cotunnite-type CaF₂ / r²SCAN, harmonic / lowest Γ-point optical phonon frequency (r2SCAN, negative if imaginary): 89 cm⁻¹ / highest optical phonon frequency at the Gamma point calculated with r2SCAN without LO/TO splitting: 426 cm⁻¹ / r2SCAN frequency of the softest cell-doubling mode (imaginary shown as negative): 54 cm⁻¹ / frequency of the most unstable phonon mode from r2SCAN (negative, or 0 if all modes are stable): 0 cm⁻¹ / highest r2SCAN phonon frequency: 511 cm⁻¹ / r²SCAN mean phonon frequency: 256 cm⁻¹; vs observed: CaF2 (fluorite, Fm-3m): highest zone-centre phonon = 323 cm⁻¹ (single crystal, 300 K, Raman spectroscopy)
tetragonal Cu₃BS₄ in I-42m / r²SCAN, harmonic / lowest Γ-point optical phonon frequency (r2SCAN, negative if imaginary): 108 cm⁻¹ / highest optical phonon frequency at the Gamma point calculated with r2SCAN without LO/TO splitting: 617 cm⁻¹ / r2SCAN frequency of the softest cell-doubling mode (imaginary shown as negative): 77 cm⁻¹ / frequency of the most unstable phonon mode from r2SCAN (negative, or 0 if all modes are stable): 0 cm⁻¹ / highest r2SCAN phonon frequency: 617 cm⁻¹ / r²SCAN mean phonon frequency: 272 cm⁻¹
rock-salt BaO in Fm-3m / r²SCAN, harmonic / lowest Γ-point optical phonon frequency (r2SCAN, negative if imaginary): 103 cm⁻¹ / highest optical phonon frequency at the Gamma point calculated with r2SCAN without LO/TO splitting: 103 cm⁻¹ / r2SCAN frequency of the softest cell-doubling mode (imaginary shown as negative): 60 cm⁻¹ / frequency of the most unstable phonon mode from r2SCAN (negative, or 0 if all modes are stable): 0 cm⁻¹ / highest r2SCAN phonon frequency: 404 cm⁻¹ / r²SCAN mean phonon frequency: 159 cm⁻¹; vs observed: highest zone-centre phonon = 146 cm⁻¹ (infrared TO mode)
hexagonal NdN in P6₃mc / r²SCAN, harmonic / lowest Γ-point optical phonon frequency (r2SCAN, negative if imaginary): 129 cm⁻¹ / highest optical phonon frequency at the Gamma point calculated with r2SCAN without LO/TO splitting: 409 cm⁻¹ / r2SCAN frequency of the softest cell-doubling mode (imaginary shown as negative): 55 cm⁻¹ / frequency of the most unstable phonon mode from r2SCAN (negative, or 0 if all modes are stable): 0 cm⁻¹ / highest r2SCAN phonon frequency: 564 cm⁻¹ / r²SCAN mean phonon frequency: 267 cm⁻¹
orthorhombic BeGeN₂ in Pna2₁ / r²SCAN, harmonic / lowest Γ-point optical phonon frequency (r2SCAN, negative if imaginary): 183 cm⁻¹ / highest optical phonon frequency at the Gamma point calculated with r2SCAN without LO/TO splitting: 823 cm⁻¹ / r2SCAN frequency of the softest cell-doubling mode (imaginary shown as negative): 139 cm⁻¹ / frequency of the most unstable phonon mode from r2SCAN (negative, or 0 if all modes are stable): 0 cm⁻¹ / highest r2SCAN phonon frequency: 933 cm⁻¹ / r²SCAN mean phonon frequency: 545 cm⁻¹
tetragonal MgHf₉Ga₂Sb₄ in I-42m, element: Sb / r²SCAN+rVV10, harmonic / lowest Γ-point optical phonon frequency (r2SCAN, negative if imaginary): 60 cm⁻¹ / highest optical phonon frequency at the Gamma point calculated with r2SCAN without LO/TO splitting: 382 cm⁻¹ / r2SCAN frequency of the softest cell-doubling mode (imaginary shown as negative): 29 cm⁻¹ / frequency of the most unstable phonon mode from r2SCAN (negative, or 0 if all modes are stable): 0 cm⁻¹ / highest r2SCAN phonon frequency: 382 cm⁻¹ / r²SCAN mean phonon frequency: 139 cm⁻¹
orthorhombic WB in Pnma / r²SCAN, harmonic / lowest Γ-point optical phonon frequency (r2SCAN, negative if imaginary): 95 cm⁻¹ / highest optical phonon frequency at the Gamma point calculated with r2SCAN without LO/TO splitting: 695 cm⁻¹ / r2SCAN frequency of the softest cell-doubling mode (imaginary shown as negative): 37 cm⁻¹ / frequency of the most unstable phonon mode from r2SCAN (negative, or 0 if all modes are stable): 0 cm⁻¹ / highest r2SCAN phonon frequency: 710 cm⁻¹ / r²SCAN mean phonon frequency: 363 cm⁻¹
orthorhombic CaRhIr in Imma / r²SCAN, harmonic / lowest Γ-point optical phonon frequency (r2SCAN, negative if imaginary): 71 cm⁻¹ / highest optical phonon frequency at the Gamma point calculated with r2SCAN without LO/TO splitting: 244 cm⁻¹ / r2SCAN frequency of the softest cell-doubling mode (imaginary shown as negative): -37 cm⁻¹ / frequency of the most unstable phonon mode from r2SCAN (negative, or 0 if all modes are stable): -37 cm⁻¹ / highest r2SCAN phonon frequency: 246 cm⁻¹